Calculated properties

orthorhombic B2CTa2W (Amm2) by r2SCAN meta-GGA -> atomic volume 11.9 Å^3/atom
MgLu3O (Pm-3m), +1% biaxial strain in the (111) plane by HSE06 hybrid DFT -> atomic volume 21.3 Å^3/atom
rhombohedral AlInO3 (R3m) by r2SCAN+rVV10 -> atomic volume 10.8 Å^3/atom
rhombohedral BeCdS4Zn2 (R3m), biaxially strained by -1.5% in the (0001) plane by r2SCAN meta-GGA -> atomic volume 19.2 Å^3/atom
tetragonal CoGe2IrLu (I-4m2) by r2SCAN+SOC -> atomic volume 16.2 Å^3/atom
monoclinic InTe (C2/m) by HSE06+D3(BJ) -> atomic volume 33.9 Å^3/atom; vs experiment: InTe (Fm-3m): volume = 29.22 Å³/atom (diffraction)
rhombohedral Ga2MgO6Si (R3) by MACE-MPA-0 (machine-learned potential) -> atomic volume 9.5 Å^3/atom
trigonal Sb2Se6Sn3 (P-31m) by HSE06 hybrid DFT -> atomic volume 29.0 Å^3/atom
hexagonal AuC2InTi4 (P-6m2) by r2SCAN meta-GGA -> atomic volume 14.4 Å^3/atom
orthorhombic NiP (Cmcm) by r2SCAN meta-GGA -> atomic volume 12.1 Å^3/atom; vs experiment: NiP (Pbca): volume = 12.72 Å³/atom (diffraction)
MgSnP2O8 (C2/m), -1.5% biaxial strain in the (100) plane by r2SCAN meta-GGA -> atomic volume 11.2 Å^3/atom
monoclinic CdSTe5Zn5 (Cm) by rev-vdW-DF2 -> atomic volume 28.8 Å^3/atom
monoclinic Mg2MoO8Sc2W (C2/m), at p = 15 GPa by HSE06 hybrid DFT (remark: not the ground state) -> atomic volume 10.8 Å^3/atom
BaCuSeF (P4/nmm) by SG4 -> atomic volume 19.6 Å^3/atom
triclinic BrCl2I3Rh2 (P1) by HSE06+D3 -> atomic volume 29.2 Å^3/atom
rock-salt AsIn (Fm-3m) by PET-OMAD-S (machine-learned potential) -> atomic volume 22.6 Å^3/atom; vs experiment: AsIn (F-43m): volume = 27.79 Å³/atom (diffraction)
WC-type SZr (P-6m2) by DFT-LDA -> atomic volume 17.0 Å^3/atom; vs experiment: SZr (P4/nmm): volume = 19.88 Å³/atom (diffraction)
tetragonal Al2InZr (I-4m2) by DFT (PBEsol) -> atomic volume 18.7 Å^3/atom
trigonal ordered GaP0.75Sb0.25 (P3m1) by r2SCAN meta-GGA -> atomic volume 22.3 Å^3/atom
orthorhombic O6PbSn2Sr (Imm2) by SevenNet-0+D3(BJ) (machine-learned potential) -> atomic volume 13.7 Å^3/atom
ScZnNiIn (F-43m) by BLYP -> atomic volume 17.1 Å^3/atom
AsF3 (Pna21), at 4.5 GPa by PBEsol+D3 -> atomic volume 12.0 Å^3/atom
TaNb4N5 (Amm2) by MACE-MPA-0 (machine-learned potential) -> atomic volume 10.9 Å^3/atom
RbBiTe2 (R-3m) by DFT-LDA -> atomic volume 36.2 Å^3/atom